Simulation summary

Task: estimate the r2SCAN result for the monoclinic ordered Hf<sub>0.5</sub>Ti<sub>0.5</sub>Ge<sub>0.5</sub>Si<sub>1.5</sub> (100) surface (C2) (film thickness 6.4 Å).
Answer: D(E) averaged from about 0.2 eV below to about 0.2 eV above E<sub>F</sub> 0.506 states/eV per atom

Task: estimate the r2SCAN result for the (010) surface of Ge2Sb2Se5 (Cm) (11.2 Å film).
Answer: valence band maximum below the vacuum level 4.53 eV

Q: What does PBE give for monoclinic ordered MgGe<sub>0.5</sub>Si<sub>0.5</sub>N<sub>2</sub> (Pc)?
A: The average distance from Mg to its 4 nearest neighbors is 2.105 Å.

Task: estimate the r²SCAN+D3(BJ) result for a neutral Ir vacancy defect in tetragonal lanthanum iridium silicide (LaIrSi<sub>3</sub>) (I4mm) (45-atom cell, μ<sub>i</sub> = μ<sub>i</sub>(pure element)).
Answer: energy of formation 4.11 eV

Q: What does PBEsol give for B2 NiAl (Pm-3m)?
A: The average volume per atom is 11.7 Å^3/atom.
When it is measured, the volume is 11.96 Å³/atom (diffraction).

Q: What does PBE+D3(BJ) give for monoclinic PdTa<sub>2</sub>N<sub>3</sub>Br<sub>3</sub> (Cm)?
A: The average layer-to-layer distance is 5.759 Å.

Task: estimate the PBE result for a sheet of PbSb<sub>2</sub>Te<sub>4</sub>.
Answer: hole effective mass (harmonic mean over directions) 0.260 m₀

Q: What does PBE give for a (001) film of hafnium tantalum silicide (HfTa<sub>2</sub>Si<sub>6</sub>) (film thickness ca. 13 Å, {0001} surface in the underlying hexagonal setting, V substitution at the outermost Si positions)?
A: The electron work function is 4.97 eV.

Q: What does PBEsol give for a neutral In vacancy (site 3 of 4) in In2GaN3 (P3m1) (36-atom cell)?
A: The total spin moment per cell is 2.941 μ_B and the maximum site-projected spin moment is 0.260 μ_B.

Q: What does HSE06 give for the (100) surface of TiO2(B) (C2/m) (11.6 Å film) (remark: doubtful: the cell's symmetry or starting geometry may have kept it from a lower structure)?
A: The theoretical minimum direct band gap is 3.479 eV.
Experiment gives bulk TiO2 (anatase, I41/amd) a smallest direct gap of 3.98 eV (experiment quoted from earlier work).

Task: estimate the PBEsol result for chalcopyrite MgSiP2 (I-42d).
Answer: theoretical minimum direct band gap 1.146 eV
As measured, MgSiP2 (I-42d) has a band gap of 2.03 eV (chalcopyrite, 298 K, pseudodirect, E perpendicular to c, photoconductivity).

Task: estimate the WC result for an Ag dopant on a Sr site in rock salt strontium oxide (6.25% Ag substitution).
Answer: theoretical energy gap between occupied and unoccupied states 0.000 eV

Task: estimate the WC result for the rhombohedral intermetallic NiRu (11-20) surface (R-3m) (film thickness 3.9 Å).
Answer: surface energy 3.16 J m⁻²

Task: estimate the PBE result for a (010)-oriented surface of orthorhombic titanium ruthenium oxide (TiRuO<sub>4</sub>) (Cmmm) (film thickness 6.7 Å).
Answer: net magnetic moment μ 0.30 μB per atom

Q: What does PBE give for a F dopant on a N site in tetragonal LaNiBN (P4/nmm) (25% F substitution)?
A: The unit-cell edge length a is 3.706 Å, the lattice parameter c is 7.825 Å, the average nearest-neighbor distance at the doped site is 2.411 Å and the relative change in mean atomic volume is 2.520 %.

Task: estimate the RPBE result for a (010) film of NbMo (about 9 Å thick ({110} on the underlying cubic axes), with Re for the outermost Mo).
Answer: electron work function 4.41 eV

Task: estimate the PBE result for the tetragonal ordered PbS<sub>0.5</sub>Se<sub>0.5</sub> (110) surface (P4/mmm) (film thickness 9.2 Å).
Answer: EA 3.68 eV

Task: estimate the LDA result for a (110)-oriented surface of potarite (PdHg) (film thickness 10.6 Å).
Answer: D(E) averaged from about 0.2 eV below to about 0.2 eV above E<sub>F</sub> 0.348 states/eV per atom

Q: What does r2SCAN give for the (110) surface of ThSiO4 (I41/amd) (12.6 Å film)?
A: The EA is 2.50 eV.

Q: What does SevenNet-l3i5 (machine-learned potential) give for a neutral Ba vacancy defect in matlockite-type BaFCl (24-atom cell, μ<sub>i</sub> = μ<sub>i</sub>(pure element))?
A: The energy of formation is 9.99 eV.

Task: estimate the PBEsol result for the monoclinic ordered Ge<sub>0.5</sub>Si<sub>0.5</sub>O<sub>2</sub> (001) surface (P2<sub>1</sub>/c) (film thickness 7.0 Å).
Answer: surface energy 1.80 J m⁻²

Task: estimate the PBEsol result for a (010)-oriented surface of orthorhombic tantalum vanadium carbide (Ta<sub>4</sub>VC<sub>5</sub>) (Immm) (film thickness 8.8 Å).
Answer: D(E) averaged from about 0.2 eV below to about 0.2 eV above E<sub>F</sub> 0.391 states/eV per atom

Task: estimate the LDA result for the orthorhombic intermetallic NbW (010) surface (Cmmm) (film thickness 11.2 Å).
Answer: surface energy 3.03 J m⁻²

Task: estimate the GW (G₀W₀@PBE) result for rhombohedral ordered LiTa<sub>0.5</sub>Nb<sub>0.5</sub>O<sub>3</sub> (R3).
Answer: theoretical VBM–CBM gap 5.19 eV